We ran r²SCAN+D4+SOC on Bi4S4Br2ICl (Fmm2) (remark: doubtful) and found that its average electron effective mass is 0.30 m₀.
We ran GFN1-xTB (tight binding) on hexagonal SiGe (P6<sub>3</sub>/mmc) and found that its electronic density of states near the Fermi level (within about 0.2 eV) is 0.500 states/eV per atom, its ⟨v<sub>F</sub>⟩ is 6.370 10⁵ m/s and its energy relative to zinc blende is 367.2 meV/atom.
When trigonal Re<sub>2</sub>STe<sub>3</sub> (P-3m1) is calculated with r²SCAN+rVV10, the D<sub>calc</sub> is 9.139 g/cm3, the average distance from each atom to its closest neighbor is 2.592 Å, the cell parameter a is 3.538 Å and the mean distance between the rhenium site and the 6 closest atoms is 2.615 Å.
We ran HSE06 on cubic NbO (Pm-3m) ((110) biaxial strain, ε = +3%) and found that its electronic density of states near the Fermi level (within about 0.2 eV) is 0.241 states/eV per atom, its strain energy is 34.72 meV/atom and its average in-plane stress (σ<sub>xx</sub> + σ<sub>yy</sub>)/2 (tensile > 0) is 14.37 GPa.
When LiInC (F-43m) is calculated with MS2, the volume is 13 Å³/atom.
We ran r2SCAN on Ta4ZnGeC2 (P-6m2) and found that its D<sub>calc</sub> is 12.95 g/cm3, its average distance from each atom to its closest neighbor is 2.325 Å, its cell parameter a is 3.183 Å, its unit cell dimension c is 12.95 Å and its mean distance between the tantalum site and the 3 closest atoms is 2.185 Å.
We ran HISS+SOC on trigonal Si<sub>7</sub>Ge<sub>9</sub> (P3m1) and found that its calculated E<sub>g</sub>^dir is 1.149 eV.
We ran WC on trigonal Au<sub>2</sub>Ca<sub>2</sub>PSb (P3m1) (at 4 GPa) and found that its lowest ω<sub>opt</sub>(Γ) (< 0 if imaginary) is 63.29 cm^-1.
When monoclinic InPdNb<sub>2</sub>Hf<sub>2</sub> (Pm) is calculated with PBEsol, the volume is 19 Å³/atom.
We ran vdW-DF-cx on monoclinic AlGaInAs<sub>3</sub> (Cm) and found that its calculated E<sub>g</sub>^dir is 0.586 eV.
When tetragonal InGa<sub>2</sub>Zr (P4/mmm) is calculated with LDA, the lowest ω<sub>opt</sub>(Γ) (< 0 if imaginary) is 111.8 cm^-1.
When tetragonal SrCs<sub>2</sub>F<sub>4</sub> (I4/mmm) ((001) biaxial strain, ε = -0.5%) is calculated with r2SCAN, the lowest ω<sub>opt</sub>(Γ) (< 0 if imaginary) is 39.14 cm^-1, the one-third of the trace of the high-frequency dielectric tensor is 2.166, the directionally averaged long-wavelength refractive index is 1.472 and the birefringence n<sub>∥</sub> − n<sub>⊥</sub> relative to the optic axis is 0.013.
We ran r2SCAN on tetragonal Al<sub>5</sub>CoLa (P4/mmm) (at 4.5 GPa) and found that its relative volume change is -4.532 %.
When orthorhombic LaBaSi<sub>2</sub> (Cmcm) is calculated with PBEsol, the calculated band gap is 0.0 eV.
We ran r2SCAN on Y2ZnIn (Fm-3m) (remark: without LO-TO splitting) and found that its ω<sub>max</sub>(Γ) is 154 cm^-1.
When tetragonal SnZn<sub>2</sub>PtBa (I4mm) is calculated with PBEsol, the incompressibility is 70 GPa.
We ran HSE06 on monoclinic Sn<sub>2</sub>Zn<sub>2</sub>As<sub>3</sub>Sb (C2) and found that its calculated band gap is 0.5 eV.
We ran PET-MAD-S 1.6 (machine-learned potential) on RbKS (F-43m) and found that its volume is 36 Å³/atom.
Measurements on In2O3 (Ia-3) find a band gap of 2.9 eV (cubic bixbyite). We ran TASK on cubic In<sub>2</sub>O<sub>3</sub> and found that its calculated band gap is 2.6 eV.
When LuSc3S4F4 (I4mm) (+2.25% biaxial strain in the (110) plane) is calculated with OFR2, the strain energy is 7.920 meV/atom and the average in-plane stress (σ<sub>xx</sub> + σ<sub>yy</sub>)/2 (tensile > 0) is 4.055 GPa.
When hexagonal In<sub>2</sub>CN<sub>2</sub>O<sub>2</sub> (P6<sub>3</sub>/mmc) is calculated with WC (remark: doubtful), the orientationally averaged effective hole mass (harmonic average) is 1.423 m₀.
When tetragonal YLaMg (I4mm) (strained +1.12% in shear between [110] and [001]) is calculated with HSE06, the electronic density of states near the Fermi level (within about 0.4 eV) is 0.989 states/eV per atom, the strain energy is 0.410 meV/atom and the shear stress is 0.379 GPa.
We ran r2SCAN on tetragonal SnCuLiMgSe<sub>4</sub> (I-4) and found that its volume is 25 Å³/atom.
We ran MS0 on rhombohedral TaLaCa<sub>2</sub>O<sub>6</sub> (R-3) and found that its volume is 15 Å³/atom.
When Ni2CuAl3 (Cmmm) is calculated with r2SCAN, the volume is 12 Å³/atom.
When rhombohedral MgCN<sub>2</sub> (R-3m) is calculated with MVS, the calculated band gap is 4.6 eV.
We ran PET-OMAD-S (machine-learned potential) on YPd2Al (P63/mmc) (at 12 GPa) (remark: without LO-TO splitting) and found that its ω<sub>max</sub>(Γ) is 342 cm^-1.
When orthorhombic SnZnS<sub>2</sub> (Pmc2<sub>1</sub>) is calculated with rVV10, the incompressibility is 23 GPa.
When 3R-InCuO<sub>2</sub> (-0.75% uniaxial strain parallel to [11-20]) is calculated with r2SCAN, the calculated E<sub>g</sub>^dir is 1.183 eV.
When orthorhombic LiRbF<sub>2</sub> (Cmcm) is calculated with HSE06, the calculated E<sub>g</sub>^dir is 8.596 eV, the Voigt–Reuss–Hill shear modulus is 20.55 GPa, the E<sub>VRH</sub> is 51.97 GPa, the ν (Hill average) is 0.265, the isotropic aggregate V<sub>P</sub> is 4.293 km s⁻¹ and the polycrystalline transverse sound velocity is 2.429 km s⁻¹.
We ran PBEsol on monoclinic PtNi<sub>3</sub>W (Cm) and found that its formation energy is -0.2 eV per atom.
When tetragonal NbTaAu<sub>2</sub>Ag<sub>4</sub>S<sub>8</sub> (P-4m2) is calculated with PBEsol, the C<sub>33</sub> is 85.79 GPa, the C<sub>44</sub> is 11.52 GPa, the maximum zone-centre phonon frequency ω<sub>max</sub> of the modelled cell is 388.7 cm^-1, the excess enthalpy over a mechanical mixture of P-4m2 Ag<sub>6</sub>TaNbS<sub>8</sub> and P-4m2 Au<sub>6</sub>TaNbS<sub>8</sub> is -0.235 meV/atom, the ν (Hill average) is 0.288 and the isotropic aggregate V<sub>P</sub> is 3.170 km s⁻¹.